Crystal  Space group  Theory  Result  expt.
scheelite-type lead(II) molybdate  -  revPBE  highest Γ-point phonon frequency including LO-TO splitting 855 cm^-1  -
FeB-type YPt  -  revTPSS  formation energy per atom -1.16 eV per atom  formation enthalpy -208 kJ/mol (powder, direct synthesis calorimetry at 1473 K)
chalcopyrite silver aluminum diselenide  #122  rev-vdW-DF2  unit-cell edge length a 5.997 Å; lattice parameter c 11.012 Å  a = 5.968, c = 10.77 Å (chalcopyrite, 298 K)
Br2 La1 S2 Sb1  #14  PBE+D3  unit-cell edge length a 8.754 Å; b 9.179 Å; lattice parameter c 16.893 Å; unit cell parameter beta 104.67 °  -
A15 Ti3Ir  -  vdW-DF3-opt2  magnetic moment per atom 0.00 μB per atom  -
alpha-BaZn2As2  Pnma  optB88-vdW  calculated band gap 0.35 eV  BaZn2As2 (tetragonal ThCr2Si2-type (beta), I4/mmm): band gap 0.23 eV (ceramic, four-probe dc conductivity)
scheelite-type calcium molybdenum oxide  -  RPBE  bulk modulus B 61 GPa  bulk modulus 82 GPa (high-pressure X-ray diffraction)
gamma-trisilicon tetranitride  #227  vdW-DF3-opt2  compressional wave velocity v_p 12.7 km s⁻¹; shear wave velocity 7.98 km s⁻¹; Debye temperature θ_D 1275 K  longitudinal speed of sound 12.55 km/s (cubic spinel (gamma), ceramic, Brillouin scattering), transverse speed of sound 7.84 km/s (cubic spinel (gamma), ceramic, Brillouin scattering); Si3N4 (phase not stated): Debye temperature 1248 K